{"formula": "Ga4SnAs2Se", "sg": "No. 121", "xc": "HSE06 hybrid DFT", "computed band gap [eV]": 0.82}
{"formula": "Ba2H3Br", "sg": "No. 164", "xc": "r2SCAN+D4", "remark": "without LO-TO splitting", "highest-frequency Γ mode without LO–TO splitting [cm-1]": 912}
{"formula": "Li2BeSiTe4", "sg": "I-4", "xc": "HISS", "Debye temperature from elastic constants [K]": 223.1}
{"formula": "chalcopyrite magnesium silicon phosphide", "sg": "No. 122", "xc": "r2SCAN meta-GGA", "lattice parameter along the a axis [Å]": 5.713, "c [Å]": 10.18, "ρ_calc [g/cc]": 2.285, "mean nearest-neighbor separation [Å]": 2.323, "minimum first-shell coordination distance d_min of Mg [Å]": 2.541, "longest Mg bond length in the first coordination shell [Å]": 2.541, "experimental value": "a = 5.718 Å (chalcopyrite, 298 K), density = 2.29 g/cm³ (chalcopyrite, from lattice constants)"}
{"formula": "Zr2Ru", "sg": "No. 164", "xc": "DFT (PBEsol)", "atomic volume [A^3/atom]": 18.2}
{"formula": "SrMg2Ti2O7", "sg": "Imm2", "xc": "rigid-ion Morse (force field)", "remark": "doubtful", "atomic volume [A^3/atom]": 11.2}
{"formula": "Rb2NaInF6", "sg": "Fm-3m", "xc": "PBEsol+D3", "atomic volume [A^3/atom]": 15.9}
{"formula": "InTaO4", "sg": "Cmmm", "case": "+4.5% biaxial strain in the (001) plane", "xc": "HSE06 hybrid DFT", "longest In bond length in the first coordination shell [Å]": 2.368, "lattice strain Δd/d_0 of the (001) planes [%]": -2.177}
{"formula": "BaCaHgSb2", "sg": "Cmc21", "xc": "r2SCAN meta-GGA", "m_e* [m_0]": 0.14}
{"formula": "4H-zinc sulfide", "sg": "No. 186", "case": "at 5 GPa", "xc": "r2SCAN meta-GGA", "directionally averaged lattice thermal conductivity κ_L at 300 K [W/mK]": 31.21, "basal-plane (⊥ c) lattice thermal conductivity at T = 300 K [W/mK]": 33.08, "phonon thermal conductivity along the c-axis at 300 K [W/mK]": 27.49, "direction-averaged lattice contribution to the thermal conductivity at 300 K with every element isotopically pure [W/mK]": 35.97, "experimental value": "ZnS (cubic, F-43m): thermal conductivity = 27 W/(m K) (single crystal, undoped); ZnS (cubic, F-43m) at ambient pressure: thermal conductivity = 0.27 W/(cm K), or 27 W/(m K) (300 K); ZnS (wurtzite, P63mc) at ambient pressure: thermal conductivity = 27 W/(m K) (in the basal plane)"}
{"formula": "BaBiSe3", "sg": "No. 74", "xc": "DFT (PBEsol)", "computed band gap [eV]": 0.00, "experimental value": "BaBiSe3 (orthorhombic BaBiSe3 type, P212121): band gap = 0.9 eV (powder, 300 K, diffuse reflectance)"}
{"formula": "Zn2Ga2S5", "sg": "No. 164", "xc": "HSE06+D3", "remark": "without LO-TO splitting", "highest-frequency Γ mode without LO–TO splitting [cm-1]": 453}
{"formula": "magnesium molybdate (MgMoO4)", "sg": "No. 63", "xc": "DD-r2SCANH", "computed band gap [eV]": 6.90, "experimental value": "MgMoO4 (C2/m): optical gap = 4.97 eV (the energy at which the edge's Urbach tails converge, from 100 to 500 K, by optical absorption, on a single crystal)"}
{"formula": "In2GeS", "sg": "No. 166", "xc": "r2SCAN meta-GGA", "minimum optical phonon frequency ω_min at the Γ point (imaginary modes negative) [cm-1]": 82.79}
{"formula": "HfNi5", "sg": "No. 65", "xc": "SCAN", "near-Fermi-level density of states (DOS, window half-width ≈ 0.2 eV) [states/eV per atom]": 1.024}
{"formula": "ScPd2Zn3", "sg": "P4mm", "xc": "DFT (PBEsol)", "near-Fermi-level density of states (DOS, window half-width ≈ 0.2 eV) [states/eV per atom]": 0.413}